First-principles data

We ran PBE0@PBE on trigonal AlGa2P3 (P3m1, no. 156) and found that its calculated band gap is 2.90 eV.
When cubic Fe (Fm-3m, no. 225) is calculated with DFT (PBEsol) (remark: doubtful), the volume is 9.9 Å³ per atom. In experiments on it, the volume is 11.58 Å³/atom (diffraction).
We ran DFT (PBE) on orthorhombic Zn3Cd3C2Te2 (Cmm2, no. 35) (under biaxial strain of +2.4% in the (001) plane) and found that its lattice constant a is 7.408 Å, its lattice constant b is 8.526 Å, its lattice constant c is 6.756 Å, its density is 6.325 g/cm³, its mean distance to the nearest neighbour is 2.340 Å and its shortest distance from Te to its first shell of neighbours is 2.843 Å.
We ran MACE-MPA-0 (machine-learned potential) on LaBeSbO (P4/nmm) (remark: without LO-TO splitting) and found that its highest zone-center phonon is 470 cm⁻¹.
We ran DFT (PBE) on rhombohedral Zn2Cu3 (R-3m, no. 166) (+4.5% biaxial strain in (0001), no Poisson relaxation) and found that its calculated band gap is 0.00 eV.
When TiSiC2 (P3m1) (+1% biaxial strain in the (0001) plane) is calculated with DFT (PBE) (remark: doubtful), the static dielectric constant is 23.1.
We ran PET-OMat-S (machine-learned potential) on hexagonal ordered MgS0.5Te0.5 (P63mc, no. 186) (remark: without LO-TO splitting) and found that its highest zone-center phonon is 375 cm⁻¹.
When monoclinic Ga3B3N5As (Cm, no. 8) is calculated with MACE-MPA-0 (machine-learned potential), the shear modulus (Hill average) is 45.10 GPa and the Young's modulus (Hill average) is 115.9 GPa.
We ran DFT (PBEsol) on marcasite-type OsP2 and found that its volume is 14.6 Å³ per atom. In experiments on it, the volume is 14.45 Å³/atom (120 K, diffraction).
When monoclinic ordered Mg0.5Zn0.5Br2 (P2/m, no. 10) is calculated with PBE+D3(BJ), the static dielectric constant is 8.5.
When Nb is calculated with DFT (PBE), the lattice constant a is 3.313 Å, the density is 8.484 g/cm³ and the mean distance to the nearest neighbour is 2.869 Å. As measured, Nb (Im-3m) has a = 3.3 Å (293 K, X-ray diffraction) and a density of 8.57 g/cm³ (at STP).
We ran DFT (PBEsol) on monoclinic ordered Mg0.25Zn0.75O (Cc, no. 9) (under biaxial strain of -1% in the (001) plane) and found that its electron effective mass is 0.21 electron masses.
We ran DFT (PBE) on rhombohedral TiMg2SiO6 (R3, no. 146) (under biaxial strain of -0.8% in the (10-10) plane) (remark: doubtful) and found that its hole mass (harmonic mean over directions) is 1.683 m_e.
When H2O (P42nm) is calculated with SevenNet-l3i5+D3(BJ) (machine-learned potential), the volume is 6.2 Å³ per atom. In the lab, H2O (R-3) shows a volume of 8.32 Å³/atom (diffraction).
We ran DFT (PBEsol) on monoclinic AlGaO3 (Cm, no. 8) (uniaxial strain ∥ [001]: +1.6%) and found that its energy relative to the unstrained cell is 1.913 meV/atom and its uniaxial stress, positive in tension is 3.832 GPa.
We ran DFT (PBE) on monoclinic ordered Mg0.875Zn0.125O (P2/m, no. 10) (under biaxial strain of +1.5% in the (010) plane) and found that its lowest optical phonon at the zone centre (negative if imaginary) is 120.5 cm⁻¹, its mean electronic relative permittivity is 3.420 and its long-wavelength refractive index (mean over directions) is 1.849.
We ran DFT (PBE) on hexagonal Laves phase Fe2Hf (at 15 GPa) and found that its volume is 13.0 Å³ per atom.
We ran DFT (PBE) on Ba2ZrTiO6 (P4/mmm) (+3% biaxial strain in the (001) plane) and found that its hole mass (harmonic mean over directions) is 1.241 m_e.
We ran PET-MAD-S 1.6 (machine-learned potential) on Sr2TiNbO6 (P4/mmm) (+1.6% uniaxial strain along [110]) and found that its volume is 12.7 Å³ per atom.
We ran DFT (PBE) on orthorhombic VIr2RuO8 (Cmm2, no. 35) (in the RuIr2NbO8 lattice) and found that its density of states within about 0.4 eV of the Fermi level is 0.578 states/eV per atom, its spin polarisation near the Fermi level is 15.35 % and its largest spin moment on one atom is 0.607 μB.
We ran SCAN on cubic PbI4 (P-43m, no. 215) and found that its density of states within about 0.2 eV of the Fermi level is 0.731 states/eV per atom.
We ran MS2 on hexagonal Co2CO (P-6m2, no. 187) (in the Cr2CO lattice) and found that its density of states within about 0.2 eV of the Fermi level is 0.563 states/eV per atom, its mean Fermi velocity is 2.493 10⁵ m/s, its spin polarisation near the Fermi level is -67.77 % and its largest spin moment on one atom is 1.230 μB.
We ran DFT (PBE) on hexagonal Fe4TaHf (P63mc, no. 186) (+1.5% biaxial strain in (0001), no Poisson relaxation) (remark: doubtful) and found that its energy relative to the unstrained cell is 5.783 meV/atom.
We ran SevenNet-0 (machine-learned potential) on tetragonal Nb2CaSrO6 (P4/mmm, no. 123) and found that its elastic constant C44 is 38.82 GPa.